Calculated properties

r2SCAN meta-GGA run on ordered Cd0.5Zn0.5Al2O4 (R3m) finished: density = 4.874 g/cm³, mean distance to the nearest neighbour = 1.882 Å, lattice constant a = 5.792 Å, lattice constant c = 14.55 Å, mean distance from the Al site to its first shell of neighbours = 1.926 Å
DFT (PBEsol) run on Ti-Nb-Co-Pd compound Ti6Nb4CoPd (I4/mmm) finished: density = 7.208 g/cm³, mean distance to the nearest neighbour = 2.718 Å, lattice constant a = 4.421 Å, lattice constant c = 19.43 Å, mean distance from Pd to its 8 nearest neighbours = 2.671 Å, mean distance from Co to its 8 nearest neighbours = 2.671 Å
r2SCAN meta-GGA run on AgAlSTe (I212121) finished: density = 4.769 g/cm³, mean distance to the nearest neighbour = 2.451 Å, lattice constant a = 5.894 Å, lattice constant b = 6.285 Å, lattice constant c = 11.07 Å, mean distance from the Al site to its 4 nearest neighbours = 2.440 Å
r2SCAN meta-GGA run on In2B2NSb3 (P3m1) finished: density = 6.055 g/cm³, mean distance to the nearest neighbour = 2.217 Å, lattice constant a = 3.578 Å, lattice constant c = 15.60 Å, mean distance from the B site to its 4 nearest neighbours = 2.236 Å
r2SCAN meta-GGA run on NiPdCu8In2 (Immm) finished: density = 9.409 g/cm³, mean distance to the nearest neighbour = 2.467 Å, lattice constant a = 4.175 Å, lattice constant b = 7.244 Å, lattice constant c = 10.54 Å, mean distance from Pd to its 14 nearest neighbours = 2.713 Å
HSE06 hybrid DFT run on Al2Ga2TiO8 (aluminum gallium titanium oxide) (C2/m) finished: density = 4.395 g/cm³, mean distance to the nearest neighbour = 1.823 Å, lattice constant a = 12.07 Å, lattice constant b = 2.982 Å, lattice constant c = 9.351 Å, β of the conventional cell = 124.0 °
r2SCAN meta-GGA run on wurtzite MnO (P63mc) (remark: not the ground state) finished: density = 4.354 g/cm³, mean distance to the nearest neighbour = 2.061 Å, lattice constant a = 3.425 Å, lattice constant c = 5.326 Å, mean distance from the Mn site to its 4 nearest neighbours = 2.066 Å [experiment: a = 3.372, c = 5.386 Å (diffraction); MnO (Fm-3m): density = 5.4 g/cm³ (given as specific gravity)]
DFT (PBEsol) run on MgPb2Fe2S5 (magnesium lead iron sulfide) (R3m) finished: density = 6.198 g/cm³, mean distance to the nearest neighbour = 2.596 Å, lattice constant a = 3.710 Å, lattice constant c = 47.91 Å, mean distance from the Fe site to its 6 nearest neighbours = 2.503 Å
r2SCAN meta-GGA run on Ag3ScCl6 (silver scandium chloride) (R-3) finished: density = 4.085 g/cm³, mean distance to the nearest neighbour = 2.548 Å, lattice constant a = 6.804 Å, lattice constant c = 17.68 Å, mean distance from Ag to its 6 nearest neighbours = 2.787 Å
r2SCAN meta-GGA run on Ti-Fe compound Ti3Fe (Immm) finished: density = 5.585 g/cm³, mean distance to the nearest neighbour = 2.524 Å, lattice constant a = 3.016 Å, lattice constant b = 4.412 Å, lattice constant c = 8.912 Å, mean distance from the Fe site to its 8 nearest neighbours = 2.573 Å
r2SCAN meta-GGA run on ordered Fe3Sn0.5Ge0.5 (P4/mmm) finished: density = 8.304 g/cm³, mean distance to the nearest neighbour = 2.604 Å, lattice constant a = 3.766 Å, lattice constant c = 7.421 Å, mean distance from the Sn site to its 12 nearest neighbours = 2.690 Å
HSE06 hybrid DFT run on K2MoF5 (potassium molybdenum fluoride) (P4/mmm) (remark: not the ground state) finished: density = 2.846 g/cm³, lattice constant a = 6.205 Å
rev-vdW-DF2 run on GaPbS (gallium lead sulfide) (R-3m) finished: density = 6.683 g/cm³, mean distance to the nearest neighbour = 2.511 Å, lattice constant a = 3.552 Å, lattice constant c = 42.17 Å, mean distance from the Pb site to its 4 nearest neighbours = 3.375 Å
r2SCAN meta-GGA run on Cu2ZnTiS2Se2 (Fmm2) finished: density = 4.727 g/cm³, mean distance to the nearest neighbour = 2.320 Å, lattice constant a = 7.745 Å, lattice constant b = 7.768 Å, lattice constant c = 10.80 Å, mean distance from the Ti site to its 4 nearest neighbours = 2.359 Å
r2SCAN meta-GGA run on Ta-Ti-W compound TaTiW2 (Fm-3m) finished: density = 15.07 g/cm³, mean distance to the nearest neighbour = 2.774 Å, lattice constant a = 6.405 Å, mean distance from the Ti site to its 8 nearest neighbours = 2.774 Å
r2SCAN meta-GGA run on Rb2NaTcO4 (rubidium sodium technetium oxide) (I-4) finished: density = 4.040 g/cm³, mean distance to the nearest neighbour = 2.138 Å, lattice constant a = 6.242 Å, lattice constant c = 7.507 Å, mean distance from the Na site to its 4 nearest neighbours = 2.292 Å
r2SCAN+D3(BJ) run on BiAlSb2S6 (R3m) finished: density = 4.829 g/cm³, mean distance to the nearest neighbour = 2.623 Å, lattice constant a = 3.800 Å, lattice constant c = 55.41 Å, mean distance from the Al site to its 6 nearest neighbours = 2.542 Å
DFT (PBEsol) run on NaAgCl2 (P-4m2) finished: density = 3.092 g/cm³, mean distance to the nearest neighbour = 2.582 Å, lattice constant a = 4.403 Å, mean distance from the Na site to its 4 nearest neighbours = 2.662 Å
r2SCAN meta-GGA run on Ba-Mg-Al compound Ba2MgAl7 (P-4m2) finished: density = 3.324 g/cm³, mean distance to the nearest neighbour = 2.885 Å, lattice constant a = 4.593 Å, lattice constant c = 11.55 Å, mean distance from the Mg site to its 4 nearest neighbours = 2.796 Å
r2SCAN meta-GGA run on Mg-Hf-Au-Zn compound MgHfAu4Zn2 (P4/mmm) finished: density = 13.62 g/cm³, mean distance to the nearest neighbour = 2.807 Å, lattice constant a = 4.560 Å, lattice constant c = 6.575 Å, mean distance from the Au site to its 8 nearest neighbours = 2.811 Å
r2SCAN meta-GGA run on Pd-Cu-Ni-In compound Pd3CuNi2In6 (R-3) finished: density = 8.652 g/cm³, mean distance to the nearest neighbour = 2.613 Å, lattice constant a = 7.059 Å, lattice constant c = 15.87 Å, mean distance from the Ni site to its 8 nearest neighbours = 2.641 Å
r2SCAN+D3(BJ) run on titanium nitride bromide (R-3m) finished: density = 4.888 g/cm³, mean distance to the nearest neighbour = 2.248 Å, lattice constant a = 3.428 Å, lattice constant c = 28.39 Å, mean distance from the Ti site to its 4 nearest neighbours = 2.011 Å
r2SCAN meta-GGA run on NiAs-type aluminum arsenide finished: density = 4.684 g/cm³, mean distance to the nearest neighbour = 2.625 Å, lattice constant a = 3.761 Å, lattice constant c = 5.897 Å, shortest distance from Al to another atom = 2.625 Å [experiment: AlAs (zincblende, F-43m): density = 3.7 g/cm³ (298 K)]
r2SCAN meta-GGA run on Sc2HfAlN (scandium hafnium aluminum nitride) (P4/mmm) finished: density = 6.079 g/cm³, mean distance to the nearest neighbour = 2.376 Å, lattice constant a = 4.389 Å, lattice constant c = 4.388 Å, mean distance from the Hf site to its 2 nearest neighbours = 2.194 Å